formula & symmetry & case & method & remark & result & experiment \\
\hline
orthorhombic Li2PbSSe2 & Cmc21, no. 36 & - & r2SCAN meta-GGA & doubtful: two programs disagree under PBEsol & hole mass (harmonic mean over directions) 0.983 m_e & - \\
hexagonal KLiS & P-6m2, no. 187 & - & WC & doubtful & hole mass (harmonic mean over directions) 1.129 m_e & - \\
trigonal ZnS (zinc sulfide) & P3m1, no. 156 & - & HSE06 hybrid DFT & - & theoretical smallest direct gap 3.413 eV & ZnS (zincblende, F-43m): band gap = 3.66 eV (300 K, direct) \\
tetragonal MgLaRu2Ge2 & P4mm, no. 99 & - & rMS-RPBEl & - & formation energy -0.57 eV per atom & - \\
monoclinic In2Ti2O7 & C2/m, no. 12 & -1% biaxial strain in the (001) plane & GGA-PBEsol & - & theoretical band gap 3.24 eV & - \\
CdZnS2 & R3m & -0.8% uniaxial strain along [0001] & AM05 & - & volume 21.8 Å³ per atom & - \\
WRuCoNi & Pmmm & +3% biaxial strain in the (001) plane & OFR2 & - & density of states within about 0.2 eV of the Fermi level 0.759 states/eV per atom; mean Fermi velocity 2.920 10⁵ m/s; spin polarisation near the Fermi level -1.84 %; largest spin moment on one atom 0.877 μB & - \\
rhombohedral CdZn3STe3 & R3m, no. 160 & - & r2SCAN meta-GGA & without LO-TO splitting & highest zone-center phonon frequency 256 cm⁻¹ & - \\
trigonal LaZrCo2Ge2 & P-3m1, no. 164 & - & GGA-PBEsol & without LO-TO splitting & highest zone-center phonon frequency 237 cm⁻¹ & - \\
monoclinic BaBiBS4 & C2/m, no. 12 & - & EV93 & - & theoretical smallest direct gap 2.530 eV & band gap = 2.34 eV (experimental value quoted from Geng et al.) \\
Ag (silver) & - & +3% biaxial strain in the (111) plane & SCAN+rVV10 & - & theoretical band gap 0.00 eV & unstrained Ag (Fm-3m): band gap = 0 eV (a metal, no gap) \\
monoclinic CsKLi2ZrSe4 & P2, no. 3 & - & PET-OMAD-S (machine-learned potential) & - & transverse speed of sound in a polycrystal 1.525 km/s; elastic Debye temperature 163.0 K & - \\